Simulation summary

vdW-DF-cx run on gadolinium hexaboride (Pm3̄m) finished: lattice constant a = 4.105 Å [experimental value: a = 4.115 Å (CaB6 type)]
r2SCAN+D3 run on wolframite-type magnesium molybdate finished: lattice constant a = 4.674 Å, lattice constant b = 5.676 Å, lattice constant c = 4.872 Å, cell angle β = 89.92 degrees
r2SCAN+D3 run on spinel iron orthogermanate (remark: D3 may have made this false) finished: lattice constant a = 8.361 Å [experimental value: a = 8.411 Å (spinel, normal spinel)]
MS2 run on AuSrSi₃ (I4mm) finished: lattice constant a = 4.414 Å, lattice constant c = 9.801 Å [experimental value: a = 4.409, c = 9.947 Å]
r2SCAN run on grossite (calcium dialuminate) finished: lattice constant a = 12.855 Å, lattice constant b = 8.876 Å, lattice constant c = 5.449 Å, cell angle β = 106.51 degrees [experimental value: a = 12.886, b = 8.883, c = 5.442 Å (295 K, powder X-ray diffraction, on the paper's own axes)]
revPBE+D3 run on Bi3(TeO6)(BO3) (P63) finished: lattice constant a = 8.858 Å, lattice constant c = 5.795 Å [experimental value: a = 8.751, c = 5.898 Å (293 K, diffraction)]
PBE run on CuAg₃S₂ (I4₁/amd) finished: lattice constant a = 8.905 Å, lattice constant c = 11.651 Å [experimental value: a = 8.648, c = 11.788 Å (tetragonal jalpaite, powder, 300 K, diffraction)]
HSE06+D3 run on orthorhombic copper cadmium germanium sulfide finished: lattice constant a = 7.632 Å, lattice constant b = 6.476 Å, lattice constant c = 6.244 Å [experimental value: a = 7.705 Å (powder X-ray diffraction, on the paper's own axes)]